Computed values

| crystal | symmetry | case | measured | theory | remark | result |
|---|---|---|---|---|---|---|
| BaMgPH | P6₃mc, No. 186 | - | - | DFT-PBEsol | - | hole effective mass (harmonic mean over directions) 1.264 m0; Hill-averaged shear modulus G_H 31.17 GPa; E_VRH 76.43 GPa; elastic constant C11 90.42 GPa; elastic constant C12 30.24 GPa |
| In₃Se₂ | C2/m, No. 12 | - | - | DFT-HSE06 | - | mean atomic volume 27.3 Å³ per atom |
| TiRu₂In | Fm3̄m, No. 225 | - | - | DFT-PBEsol | without LO-TO splitting | highest-frequency Γ mode without LO–TO splitting 216 1/cm |
| SbOBr | P4/nmm | - | - | DFT-r2SCAN | doubtful: it includes the strain energy of another functional's geometry | formation energy -1.16 eV atom⁻¹ |
| Cs2NaInBr3Cl3 | Fmm2 | - | - | TM | doubtful | hole effective mass (harmonic mean over directions) 1.182 m0 |
| ordered Al₀.₆Ga₀.₄P₀.₂As₀.₈ | Imm2, No. 44 | pressure: 2 GPa | - | DFT-r2SCAN | - | lowest q = 0 optical phonon frequency ν_opt (minus sign if imaginary) 70.67 1/cm |
| Sc2NbZn | P4/mmm | - | - | PBEsol+DMFT | - | max. long-lived d moment (PM state) 0.112 Bohr magnetons; max. d-shell μ_inst 1.802 Bohr magnetons; effective mass enhancement 1.051 |
| La₂Rh₃Ni | R3̄m, No. 166 | - | - | MACE-MPA-0 (machine-learned potential) | - | bulk modulus B 122 GPa |
| ordered Zn₀.₅Cd₀.₅AlI₄ | P1, No. 1 | - | - | rVV10 | - | lowest q = 0 optical phonon frequency ν_opt (minus sign if imaginary) 25.49 1/cm |
| BaIrNiAu | R3m, No. 160 | with the lattice vectors of BaIrNiCu | - | DFT-PBEsol | - | phonon-induced electrical resistivity parallel to the basal plane at 300 K 15.53 μΩ·cm; phonon-limited electrical resistivity ρ_c at 300 K 46.22 μΩ·cm; electron-phonon coupling parameter 0.184; mean free path of electrons at 300 K 14.01 nm |
| Heusler YCu₂In | Fm3̄m, No. 225 | - | - | AM05 | - | D(E) averaged from about 0.2 eV below to about 0.2 eV above E_F 0.346 states/eV per atom; mean Fermi velocity ⟨v_F⟩ 6.562 10⁵ m/s |
| Cu₃AgCl₄ | I4̄2m, No. 121 | - | - | DFT-PBEsol | - | mean atomic volume 20.0 Å³ per atom |
| TiW₂N₃ | P6₃mc, No. 186 | with the lattice vectors of TiNb₂N₃ | - | TM | - | calculated band gap E_g 0.00 eV |
| TaRu₃ | P6₃/mmc, No. 194 | - | - | DFT-PBEsol | - | D(E) averaged from about 0.2 eV below to about 0.2 eV above E_F 1.222 states/eV per atom |
| LuOsSi3 | I4mm | - | - | revTPSS | doubtful: the pseudopotential, basis or grid may have caused an error | mean atomic volume 15.9 Å³ per atom |
| SrAgBi | I4₁md, No. 109 | - | - | HISS | - | D(E) averaged from about 0.2 eV below to about 0.2 eV above E_F 0.067 states/eV per atom |
| ThOsH6 | R-3m | +1% biaxial strain in the (10-10) plane | - | DFT-r2SCAN | - | mean atomic volume 8.8 Å³ per atom |
| Na₃SeF | Pm3̄m, No. 221 | - | - | DFT-PBEsol | - | calculated band gap E_g 2.10 eV |
| HgSe | P3₂21, No. 154 | - | HgSe (F-43m): band gap = 0.0 eV (zero-gap material) | DFT (LDA) | - | calculated band gap E_g 0.48 eV |
| BeMg3S3Se | R3m | - | - | DFT-PBEsol | - | static ε_r 8.1 |
| K2PbHfTe4 | P2/m | - | - | BLYP | - | calculated band gap E_g 0.56 eV |
| MgSc₂GeO₆ | R3, No. 146 | - | - | r2SCAN+D3(BJ)-ATM | doubtful | hole effective mass (harmonic mean over directions) 2.349 m0 |
| CuO | P4₂/mmc, No. 131 | -2.4% [100] uniaxial strain | unstrained CuO (monoclinic tenorite, C2/c): highest zone-centre phonon = 633.5 cm⁻¹ (powder, in situ Raman) | DFT-HSE06 | without LO-TO splitting | highest-frequency Γ mode without LO–TO splitting 526 1/cm |
| ordered SnTe₀.₂₅Se₀.₂₅S₁.₅ | R3m, No. 160 | - | - | DFT (LDA) | doubtful: it includes the strain energy of another functional's geometry | ΔE_mix vs. R3̄m Sn₂SeS₃ and R3̄m Sn₂TeS₃ 3.425 meV/atom |